PET-OMat-S (machine-learned potential) run on CoPt2Ni9 (space group P4/mmm) (remark: without LO-TO splitting) finished: top optical phonon = 268 cm⁻¹
SevenNet-l3i5 (machine-learned potential) run on Ba3CdP2O (space group P4/mmm) (remark: without LO-TO splitting) finished: top optical phonon = 289 cm⁻¹
EAM (force field) run on Mo3Al5 (space group P4/mmm) (remark: without LO-TO splitting) finished: top optical phonon = 270 cm⁻¹
r²SCAN run on Rb2PtI6 (space group Fm-3m) (remark: without LO-TO splitting) finished: top optical phonon = 178 cm⁻¹
SevenNet-l3i5 (machine-learned potential) run on AuCu5Sn6 (space group C2/m) (remark: without LO-TO splitting) finished: top optical phonon = 201 cm⁻¹
GGA-PBEsol run on SnSi3 (space group P2_1/m) (remark: without LO-TO splitting) finished: top optical phonon = 476 cm⁻¹
PET-MAD-S 1.6 (machine-learned potential) run on Pb3Ge7 (space group Cm) (remark: without LO-TO splitting) finished: top optical phonon = 260 cm⁻¹
GGA-PBEsol run on Ca2SnZrO6 (space group Fm-3m) (remark: without LO-TO splitting) finished: top optical phonon = 868 cm⁻¹
GGA-PBE run on KAsF6 (space group R-3) (remark: without LO-TO splitting) finished: top optical phonon = 644 cm⁻¹
MACE-MPA-0 (machine-learned potential) run on CaZnO2 (space group Cmmm) (remark: without LO-TO splitting) finished: top optical phonon = 525 cm⁻¹
PET-OMAD-S (machine-learned potential) run on α-NaS (space group P-62m), at 0.5 GPa (remark: without LO-TO splitting) finished: top optical phonon = 466 cm⁻¹ [observed: NaS (P63/mmc) at ambient pressure: highest zone-centre phonon 450 cm⁻¹ (powder, Raman)]
GGA-PBEsol run on magnesium germanium nitride (MgGeN2) (space group I-42d) (remark: without LO-TO splitting) finished: top optical phonon = 736 cm⁻¹